Formula & Symmetry & System & Method & Remark & Result & measured \\
\hline
HfO$_{2}$(100) surface & P4$_{2}$/nmc & 7.2 Å thin film & PBE & - & mean distance to the nearest neighbour 2.023 Å; distance between the film's outermost nuclei 5.689 Å; shortest distance between two atoms 2.008 Å & - \\
ordered FeSe$_{0.5}$Te$_{0.5}$(11$\bar{2}$0) surface & P$\bar{6}$m2 & 8.0 Å thin film & PBE & - & surface energy 0.4 J/m² & - \\
Mg$_{3}$Cd$_{3}$S$_{3}$Te$_{2}$Se & P31m & - & HSE06@PBE & - & calculated widest gap near the Fermi level 1.847 eV; calculated gap between filled and empty levels 1.847 eV & - \\
zincblende ZnO(110) surface & - & 8.2 Å thin film & HSE06@PBE & - & calculated smallest direct gap 2.821 eV & bulk ZnO (zinc blende, F-43m): band gap = 3.27 eV \\
Ga3P2As & P3m1 & (11-20) surface, 3.9 Å film & PBEsol & - & mean distance to the nearest neighbour 2.311 Å; distance between the film's outermost nuclei 2.630 Å; shortest distance between two atoms 2.285 Å & - \\
ordered Ge$_{1.5}$Si$_{1.5}$N$_{4}$ & P$\bar{6}$ & neutral Li interstitial defect, cell size N$_{atoms}$ = 28 & PBE & - & largest shift of a host atom 0.247 Å & - \\
epsilon-In$_{2}$S$_{3}$ & - & - & LDA & - & formation energy -0.7 eV per atom & In2S3 (SOL-A): formation enthalpy = -85 kcal/mol (298 K) \\
AlInPAs & Pm & - & PBEsol & - & bulk modulus 70 GPa & - \\
NaCuAs & P6$_{3}$/mmc & - & r²SCAN & doubtful & density of states within about 0.4 eV of the Fermi level 0.527 states/eV per atom & - \\
3R-MoSe2 & R3m & sheet, 2 layers & PBE+D3(BJ) & doubtful & electron affinity 4.0 eV & - \\
Ga2AlP2As & Cm & (010) surface, 7.8 Å film & PBE0@PBE & - & ionization energy 6.2 eV & - \\
theta-Al$_{2}$O$_{3}$(100) surface & - & 22.9 Å thin film & PBEsol & - & electron affinity 2.6 eV & Al2O3 (phase not stated): electron affinity = 1 eV \\
In$_{3}$Al$_{2}$AsSb$_{4}$ & Cm & Pb on the In site (site 2 of 3), 1 of 9 replaced & PBEsol & doubtful: it includes the strain energy of another functional's geometry & substitution energy 0.8 eV & - \\
Sb2SeTe2 & P1 & Br substituting for Te (site 2 of 4), 1 in 12 & PET-MAD-S 1.6 (machine-learned potential) & doubtful: it includes the strain energy of another functional's geometry & substitution energy -0.5 eV & - \\
L12 TiZn$_{3}$ & Pm$\bar{3}$m & - & RPBE & doubtful: the average over energy may be far from the value at the Fermi level itself, and can even change the other way & density of states within about 0.4 eV of the Fermi level 0.695 states/eV per atom & - \\
AuBeSb & Cmc2$_{1}$ & - & PBEsol & - & lattice constant a 4.344 Å; lattice constant b 7.528 Å; lattice constant c 7.192 Å & - \\
Al3InGa2TeSe5 & - & sheet & PET-OMat-S (machine-learned potential) & - & energy of mixing from In4Ga2TeSe5 and Al4Ga2TeSe5 as such sheets -3.501 meV/atom & - \\
Y$_{2}$Ru$_{2}$O$_{7}$ pyrochlore & - & - & PW91 & - & density of states within about 0.4 eV of the Fermi level 0.646 states/eV per atom; spin polarisation near the Fermi level -17.43 %; largest spin moment on one atom 0.310 μB & ordered moment = 1.36 μB (cubic pyrochlore, for Ru, neutron powder diffraction) \\
Rb$_{2}$CO$_{3}$(10$\bar{1}$1) surface & P6$_{3}$/mcm & 6.1 Å thin film & PBE & - & electron affinity 0.9 eV & - \\
WTaS$_{4}$ & P$\bar{6}$m2 & Cl on the S site (next to 3 W), 1 of 16 replaced & PBE+D3(BJ) & - & substitution energy 0.9 eV & - \\
RuNi & R$\bar{3}$m & - & PW91 & - & density of states within about 0.2 eV of the Fermi level 1.417 states/eV per atom & - \\
PdNi & P$\bar{6}$m2 & - & EAM (force field) & - & lowest optical phonon at the zone centre (negative if imaginary) 98.70 cm⁻¹ & - \\
In5NAs4 & R3m & (11-20) surface, 8.5 Å film & PET-MAD-S 1.6 (machine-learned potential) & - & surface energy 0.4 J/m² & - \\
Ta2AsP & Imm2 & (010) surface, 3.4 Å film & PBE & - & mean distance to the nearest neighbour 2.465 Å; distance between the film's outermost nuclei 4.816 Å; shortest distance between two atoms 2.428 Å & - \\
ordered Sn$_{0.375}$Ge$_{0.625}$ & P$\bar{4}$3m & - & PBEsol & - & density of states within about 0.4 eV of the Fermi level 0.080 states/eV per atom; shear modulus (Hill average) 32.16 GPa; Young's modulus (Hill average) 80.82 GPa; energy of mixing from Sn and Ge in the Fd-3m structure 37.12 meV/atom; Poisson's ratio (Hill average) 0.256; Vickers hardness (empirical estimate) 4.857 GPa & - \\
RuSe2 & Pa-3 & - & PBE & - & calculated smallest direct gap 0.497 eV & - \\
FeB-type TiSi(001) surface & Pnma & 12.5 Å thin film & PBEsol & - & work function 4.1 eV & - \\
ordered KI$_{0.75}$Cl$_{0.25}$ & Pm$\bar{3}$m & - & PBE+SOC & - & volume 43 Å³ per atom & - \\
VTaNbC$_{3}$ & P3m1 & neutral vanadium vacancy, cell size N$_{atoms}$ = 24 & LDA & - & density of states within about 0.4 eV of the Fermi level 0.325 states/eV per atom & - \\
Sn2Si3Ge5 & P3m1 & - & AM05 & doubtful: it includes the strain energy of another functional's geometry & formation energy 0.1 eV per atom & - \\
TiSnO$_{4}$ & I$\bar{4}$m2 & - & HSE03 & - & calculated smallest direct gap 4.154 eV & - \\
CsRbZrF6 & P3m1 & - & HSE06 & doubtful: it includes the strain energy of another functional's geometry & energy of mixing from Cs2ZrF6 and Rb2ZrF6 in the P-3m1 structure 4.562 meV/atom & - \\